* orpiment (As2S3): PBE (remark: it relaxed far from the starting structure) ΔEf -0.14 eV/atom; vs lab value: formation enthalpy = -96.2 kJ/mol (orpiment, 298.15 K)
* parascandolaite (KMgF3): r²SCAN+D3 optical permittivity ε_opt 2.03; vs lab value: electronic permittivity = 1.85 (single crystal, infrared reflectivity at room temperature)
* body-centered cubic Ta: r²SCANh compression modulus 207 GPa; vs lab value: bulk modulus = 194 GPa (isothermal, pressure derivative fixed from ultrasonics, diamond anvil cell XRD)
* chalcopyrite AgGaSe2: BLYP compression modulus 42 GPa; vs lab value: bulk modulus = 65 GPa (chalcopyrite)
* Ba3P3O10Cl [Pca21]: rVV10 volume 16.8 Å3/atom; vs lab value: volume = 16.64 Å³/atom (293 K, diffraction)
* ordered Ba0.6Sr0.4TiO3 [C2/m]: BEEF-vdW ΔEf -3.15 eV/atom
* ErAu2 [I4/mmm]: vdW-DF3-opt2 ΔEf -0.93 eV/atom
* C-type Lu2O3: PBE+D3 length of lattice vector a 10.382 Å; vs lab value: a = 10.391 Å
* cryolite-type K3YF6 [P21/c]: optB86b-vdW length of lattice vector a 6.287 Å, cell length b 6.586 Å, lattice constant c 10.817 Å, β 124.15 deg; vs lab value: a = 6.338, b = 6.543 Å (single crystal, single-crystal X-ray diffraction, on the paper's own axes)
* RbCuZrS3 [Cmcm]: r²SCAN0 calculated band gap 2.41 eV; vs lab value: band gap = 1.44 eV (diffuse reflectance)
* YInO3 (yttrium indium oxide) [P63cm]: r²SCAN+D4 ΔEf -2.91 eV/atom
* alpha-Pt2Si: AM05 ΔEf -0.77 eV/atom; vs lab value: formation enthalpy = -213.4 kJ/mol, or -0.73719 eV/atom
* Cs2Sb [Pnma]: HSE06 ΔEf -0.47 eV/atom
* rock salt EuSe [Fm-3m]: BEEF-vdW (remark: without LO-TO splitting) ω_max(Γ) 120 cm^-1; vs lab value: zone-centre TO phonon = 134 cm⁻¹ (cubic, 2 K, IR measurement)
* BaTi4O9 (barium titanium oxide) [Pmmn]: BLYP (remark: of the electrons alone, at long wavelengths) RI 2.37, birefringence 0.0657; vs lab value: refractive index = 2.41 (orthorhombic, at 589 nm, middle principal value)
* alunite (KAl3(SO4)2(OH)6): B3LYP length of lattice vector a 7.038 Å, lattice constant c 17.820 Å; vs lab value: a = 6.982, c = 17.32 Å (alunite)